Simulation summary

Ni7Ge2Si2 (P3m1), at 8 GPa by GGA-PBEsol → volume 11.2 Å³ per atom
Na5Cl4Br (R-3m, no. 166) by GGA-PBEsol → volume 22.9 Å³ per atom
Y3InN4 (R-3m, no. 166) by SCAN (remark: doubtful: it includes the strain energy of another functional's geometry) → energy of formation -1.51 eV per atom
Al5P2As3 (R3m, no. 160), -0.5% isotropic strain within the (0001) plane by GFN1-xTB (tight binding) → energy relative to the unstrained cell 0.489 meV/atom, mean in-plane stress, positive in tension -0.737 GPa
GdZn2Ge (Pnma, no. 62) by PBE+U → volume 19.8 Å³ per atom
WC (P63mc) by GGA-PBE → volume 12.7 Å³ per atom [experiment: WC (P-6m2): volume = 10.38 Å³/atom (300 K, diffraction)]
ScBPAs (R3m, no. 160) by GGA-PBEsol → calculated smallest direct gap 0.695 eV
PbSrZr2O6 (Amm2) by GGA-PBE (remark: doubtful) → hole mass (harmonic mean over directions) 1.570 m_e